compound; space group; case; theory; remark; result; experimental value
tetragonal C2 N1 Ti6; #136; (100) surface plane, 7.4 Å film; PBEsol; -; E_surf 2.97 J/m2; -
hexagonal Co1 Ge1 Sc1; #189; (10-10) surface plane, 5.5 Å film; PBEsol; -; WF 3.51 eV; -
tetragonal C1 La1 Mo2 Si2; #123; -; LDA (VWN); -; electronic density of states near the Fermi level (within about 0.4 eV) 0.535 states/eV per atom; -
tetragonal Bi1 Cu1 Sr1; #129; Ba replacing Sr, 25% Ba; r2SCAN; -; "cell length a 4.744 angstrom; lattice parameter c 7.514 angstrom; mean distance between the dopant and its 10 nearest neighbours 3.484 angstrom; ΔV_atom/V_atom 3.390 %"; -
As2 Cs2 In2 S1; -; slab cut parallel to the (110) plane, about 12 Å thick (on the ordered crystal's own axes); HSE06; -; theoretical electronic band gap 1.74 eV; -
tetragonal Co5 Fe11; #123; -; PBEsol+DMFT; -; "long-time d-shell moment in the paramagnet (maximum over sites) 2.216 μ_B; highest instantaneous on-site magnetic moment of the d electrons 2.565 μ_B"; -
trigonal Mo2 Se2 Te4 V1; #156; Sb replacing Se (site 1 of 2), 1 in 8; PBEsol+DMFT; -; "long-time d-shell moment in the paramagnet (maximum over sites) 0.717 μ_B; highest instantaneous on-site magnetic moment of the d electrons 1.991 μ_B"; -
cubic Hf1 Ni1 Pt1 Zn1; #216; Ti replacing Hf, 25% Ti; LDA; -; electronic density of states near the Fermi level (within about 0.4 eV) 0.604 states/eV per atom; -
CaWO4; I41/a; Ru substituting for Ca, 25% Ru; r2SCAN; -; "net μ_spin per cell 4 μ_B; largest on-site spin moment 3.212 μ_B"; -
cubic Sn1 Ti3; #221; Pt replacing Sn, 11.1% Pt; PBEsol; -; electronic density of states near the Fermi level (within about 0.4 eV) 1.383 states/eV per atom; -
tetragonal Ge2 Nb1 Ti2; #127; neutral Nb monovacancy, 40-atom cell, from the pure elements; PBEsol; -; defect formation enthalpy ΔH_f 3.10 eV; -
tetragonal Al1 Cd2 Cu1 S4; #82; -; r2SCAN; doubtful: two programs disagree under PBEsol; volume per atom 21.6 Å3/atom; -
tetragonal Pt1 Ti1; #123; (110) surface plane, 13.8 Å film; PBEsol; -; electronic density of states near the Fermi level (within about 0.2 eV) 1.212 states/eV per atom; -
HfTa5C5; C2/m; -; BEEF-vdW; -; electronic density of states near the Fermi level (within about 0.4 eV) 0.332 states/eV per atom; -
Mo2Se3Te; C2/m; sheet, 1 layer; rVV10; -; electron effective mass m* 0.67 m0; -
ZnP2; Pna21; -; r2SCAN; doubtful; hole conductivity effective mass (directional harmonic mean) 0.414 m0; ZnP2 (P21/c): hole mass = 4.27 m_e (along a, exciton reflectivity and transmission spectra)
tetragonal Ba4 Br1 Sb1 Te2; #139; -; HISS; -; "theoretical smallest valence-to-conduction band gap at the same k-point 1.382 eV; hole conductivity effective mass (directional harmonic mean) 0.423 m0"; -
orthorhombic ordered Mg0.25Cd0.75O; #65; neutral Cd monovacancy (site 1 of 2), 32-atom cell; r2SCAN; -; "mean radial displacement of the defect's first coordination shell (positive outward) 0.151 angstrom; maximum displacement of a host atom from its unrelaxed position 0.153 angstrom"; -
Cs2AlF5; P4/mmm; -; HSE06; -; theoretical electronic band gap 7.67 eV; -
Be17Zr2; R-3m; neutral Be vacancy (10-fold site), 38-atom cell; HSEsol+SOC; -; electronic density of states near the Fermi level (within about 0.4 eV) 0.153 states/eV per atom; -
tetragonal B2 C1 Ni2 Sc1; #139; -; r2SCAN+rVV10; -; ΔE_f -0.56 eV per atom; -
orthorhombic Cu21 Ge2 Si1; #71; -; HSE06; -; "electronic density of states near the Fermi level (within about 0.4 eV) 0.206 states/eV per atom; enthalpy of mixing ΔH_mix from the Fm-3m end members Cu7Si and Cu7Ge -0.393 meV per atom"; -
Sc3Pt2Ga3; -; (10-10) film, about 12 Å thick (on the ordered crystal's own axes), with Ir for the outermost Pt; rev-vdW-DF2; -; theoretical electronic band gap 0.00 eV; -
InGa5AlSb7; Cm; Sn substituting for Sb (site 4 of 7), 1 in 21; LDA; doubtful: it includes the strain energy of another functional's geometry; substitution energy E_sub 0.52 eV; -